1. Ag7CuNi4Sn4 (Pm), +2% biaxial strain in the (010) plane: DFT (PBE) volume 17.2 Å³ per atom
2. Ru2Co2NiSi10 (R3m), +3% biaxial strain in the (0001) plane: r2SCAN meta-GGA volume 13.9 Å³ per atom
3. BC8 tin, -2% uniaxial strain along [001]: DFT (PBEsol) volume 31.2 Å³ per atom [lab value: unstrained Sn (I41/amd): volume = 27.05 Å³/atom (diffraction)]
4. AlW₂Ti₂C₃ (P3m1), +0.5% biaxial strain in the (0001) plane: PET-OMat-S (machine-learned potential) volume 12.1 Å³ per atom
5. marcasite-type osmium diphosphide, +1.6% uniaxial strain along [010]: CHGNet 0.3.0+D3(BJ) (machine-learned potential) volume 14.4 Å³ per atom [lab value: unstrained OsP2 (Pnnm): volume = 14.64 Å³/atom (diffraction)]
6. Sn₃GeO₄ (Cm), at 2 GPa: rVV10 volume 16.7 Å³ per atom
7. HfSi₂N₄ (R3m), -1% biaxial strain in the (11-20) plane: GFN1-xTB (tight binding) volume 10.0 Å³ per atom
8. Zr₅CN₄ (C2/m), -0.8% biaxial strain in the (100) plane: PET-OMat-S (machine-learned potential) volume 12.2 Å³ per atom